Computed values

monoclinic BaSrAl2F10 (space group C2) by hybrid DFT (HSE06) → calculated Eg (direct) 9.112 eV
monoclinic GaAl3P2Sb2 (space group Cm), under biaxial strain of +1% in the (001) plane by hybrid DFT (HSE06) → calculated Eg (direct) 0.971 eV, strain energy 1.976 meV/atom, mean in-plane stress σ∥ (positive = tensile) 1.277 GPa
tetragonal RhCo4Ga5 (space group P4/mmm), uniaxial strain ε = +1% along [001] by DFT (r2SCAN) (remark: doubtful) → strain energy 0.338 meV/atom, tension-positive uniaxial stress 0.959 GPa
D0a TaNi3, uniaxial strain ε = -1% along [100] by DFT (PBEsol) → DOS near EF (about ±0.2 eV) 0.614 states/eV per atom, strain energy 1.224 meV/atom, tension-positive uniaxial stress -3.208 GPa
PbGe3C (space group Imm2) by DFT (r2SCAN) → DOS near EF (about ±0.2 eV) 0.205 states/eV per atom
SnS2, 2D slab, in-plane εxx = εyy = -1.2% by DFT (r2SCAN) → nearest-neighbor distance averaged over all atoms 2.562 Å, vertical distance between the top and bottom atoms 2.955 Å, d_min(Sn–first shell) 2.562 Å, longest Sn–neighbour distance in the first coordination sphere 2.562 Å
rhombohedral PbSnZn2S4 (space group R3m) by DFT (PBEsol) → enthalpy of formation -0.47 eV/atom
orthorhombic Cs2Na2NiPdSe4 (space group Pmm2) by CAM-B3LYP → calculated energy gap 3.85 eV
Mo2Si (space group I4/mcm) by DFT (r2SCAN) → crystallographic density Dx 8.420 g/cc, nearest-neighbor distance averaged over all atoms 2.523 Å, cell parameter a 5.937 Å, cell length c 4.923 Å, mean distance between the molybdenum site and the 5 closest atoms 2.573 Å
orthorhombic Ag5Pd5Sn2 (space group Pmm2), Pmm2 ordering, 58% unlike pairs by WC (remark: doubtful: it includes the strain energy of another functional's geometry) → energy per atom referenced to the Pmmm-ordered phase with 67% unlike pairs -1.666 meV/atom
MnB4 (space group Pnnm) by r²SCAN+rVV10 → net magnetic moment μ 0.13 μB/atom
tetragonal Hf2MoPt (space group P4/mmm) by DFT (r2SCAN) → cell parameter a 3.338 Å, cell length c 6.473 Å, crystallographic density Dx 14.92 g/cc, nearest-neighbor distance averaged over all atoms 2.852 Å
monoclinic Hg2Sn2AsSb3 (space group Cm) by DFT (PBEsol) → cell volume per atom 33.0 Å³/atom
trigonal Ba3SSe2 (space group P-3m1) by DFT (r2SCAN) → enthalpy of formation -2.40 eV/atom
Ti3MoSi4 (space group Pmmm), -1.5% biaxial strain in the (001) plane by DFT (r2SCAN) → DOS near EF (about ±0.2 eV) 0.550 states/eV per atom, strain energy 3.964 meV/atom, mean in-plane stress σ∥ (positive = tensile) -2.691 GPa
monoclinic Ga2S3 (space group Cm), +1.6% strain along [001], no Poisson relaxation by DFT (PBEsol) → electron effective mass 0.30 mₑ
chalcopyrite ZnGeAs2 (space group I-42d), pressurized to 0.5 GPa by B1WC → calculated energy gap 1.16 eV; vs lab value: ZnGeAs2 (I-42d) at ambient pressure: band gap 1.15 eV
SrMgSn2O6 (space group R3) by DFT (PBEsol) (remark: doubtful) → harmonic mean of the directional hole effective masses 3.035 mₑ
monoclinic La4Rh4InGa (space group C2/m) by DFT (PBEsol) → cell volume per atom 22.1 Å³/atom
tetragonal Ta2Sn (space group I4/mmm) by MS-B86bl → cell volume per atom 18.8 Å³/atom
tetragonal YLu5Ru4Ni2 (space group I4/mmm) by r²SCAN+SOC → DOS near EF (about ±0.4 eV) 0.509 states/eV per atom
hexagonal GdH3 (space group P63/mmc), under biaxial strain of -2% in the (0001) plane by hybrid DFT (HSE06) → DOS near EF (about ±0.2 eV) 0.017 states/eV per atom, maximum spin magnetic moment on a single atom 6.862 Bohr magnetons
cyclododecasulfur (S), under biaxial strain of +1.5% in the (001) plane by r²SCAN+D3(BJ) → cell parameter a 4.697 Å, b-axis lattice constant 9.247 Å, cell length c 14.45 Å, crystallographic density Dx 2.035 g/cc, nearest-neighbor distance averaged over all atoms 2.051 Å, d_min(S–first shell) 2.050 Å; vs lab value: S (Pnnm): a = 4.725, b = 9.104, c = 14.532 Å (diffraction, on the paper's own axes); unstrained S (cyclododecasulfur (S12), orthorhombic, Pnnm): density 2.04 g/cm³ (single crystal)
monoclinic TiSnSSe3 (space group Cm) by PBEsol+DMFT → maximum long-time d-shell magnetic moment in the paramagnetic phase 0.000 Bohr magnetons, max. instantaneous d moment 1.437 Bohr magnetons, quasiparticle mass renormalization 1.020
monoclinic YAlCl6 (space group C2), under biaxial strain of -2% in the (001) plane by HSE06+D3 → cell volume per atom 26.2 Å³/atom
Y5NiSe4 (space group I4/m), +0.8% biaxial strain in the (001) plane by HISS → DOS near EF (about ±0.2 eV) 0.561 states/eV per atom, strain energy 1.613 meV/atom, mean in-plane stress σ∥ (positive = tensile) 1.283 GPa
tetragonal La2Pt3ZnSn4 (space group P-4m2), under biaxial strain of +1.5% in the (001) plane by DFT (r2SCAN) (remark: doubtful) → strain energy 3.180 meV/atom
tetragonal Pb2HfTiO6 (space group P4/mmm), P4/mmm ordering, 33% unlike pairs by PET-MAD-S 1.6 (machine-learned potential) → total energy with respect to the Fm-3m-ordered phase 11.91 meV/atom
monoclinic Mg2Nb2O7 (space group C2/m) by RS-DDH → calculated energy gap 6.04 eV
VMnCoPd (space group Pmmm) by DFT (r2SCAN) (remark: doubtful; without LO-TO splitting) → highest Γ-point phonon frequency 268 cm⁻¹
LiTaIrAl (space group F-43m) by SCAN+rVV10 → enthalpy of formation -0.84 eV/atom
Ag3SeO3F3 (space group R3) by SevenNet-0 (machine-learned potential) (remark: without LO-TO splitting) → highest Γ-point phonon frequency 586 cm⁻¹